DFT results

Al4InSb3As2 (R3m, rhombohedral), on the lattice of GaAl4Sb3As2 by r2SCAN meta-GGA (remark: without LO-TO splitting) → top zone-centre optical mode 382 cm^-1
Sc6AlN7 (R-3) by PET-OMat-S (machine-learned potential) (remark: without LO-TO splitting) → top zone-centre optical mode 605 cm^-1
Sn5SiAs6 (Cm, monoclinic) by r²SCAN+D3(BJ) (remark: without LO-TO splitting) → top zone-centre optical mode 385 cm^-1
PbGeP2 (I-42d) by HISS (remark: without LO-TO splitting) → top zone-centre optical mode 405 cm^-1
Ge6SiC (P3m1), +1.5% biaxial strain in the (0001) plane, other dimensions held by DFT (PBEsol) (remark: without LO-TO splitting) → top zone-centre optical mode 622 cm^-1
Sb2S2Se (R-3m, rhombohedral), at 4.5 GPa by r²SCAN+D3(BJ) (remark: without LO-TO splitting) → top zone-centre optical mode 299 cm^-1
KBr2 (C2/m, monoclinic) by r2SCAN meta-GGA (remark: without LO-TO splitting) → top zone-centre optical mode 200 cm^-1
wurtzite-stannite CdCu2SiS4 by DFT (PBEsol) (remark: without LO-TO splitting) → top zone-centre optical mode 512 cm^-1
CuBaSiGe2 (I4mm, tetragonal) by PET-OMat-S (machine-learned potential) (remark: without LO-TO splitting) → top zone-centre optical mode 274 cm^-1
Te3SeO8 (C2), at 4 GPa by r2SCAN meta-GGA (remark: without LO-TO splitting) → top zone-centre optical mode 814 cm^-1
PbCdAg2Se2Te2 (Fmm2, orthorhombic) by DFT (PBEsol) (remark: without LO-TO splitting) → top zone-centre optical mode 168 cm^-1
ReBi2CuO6 (C2/m, monoclinic) by PET-OMat-S (machine-learned potential) (remark: without LO-TO splitting) → top zone-centre optical mode 733 cm^-1
Cu4CaAs2 (R-3m, rhombohedral) by MACE-MPA-0 (machine-learned potential) (remark: without LO-TO splitting) → top zone-centre optical mode 202 cm^-1
β-HgS, -1% uniaxial strain along [001] by BLYP (remark: without LO-TO splitting) → top zone-centre optical mode 136 cm^-1; vs experimental value: HgS (F-43m): highest zone-centre phonon = 177 cm⁻¹ (film, optical spectra)
CsNS3 (R3m, rhombohedral) by PET-MAD-S 1.6 (machine-learned potential) (remark: without LO-TO splitting) → top zone-centre optical mode 844 cm^-1
Sn3Ge8Si (P3m1), +4.5% shear strain between [11-20] and [0001] by GFN1-xTB (tight binding) (remark: without LO-TO splitting) → top zone-centre optical mode 320 cm^-1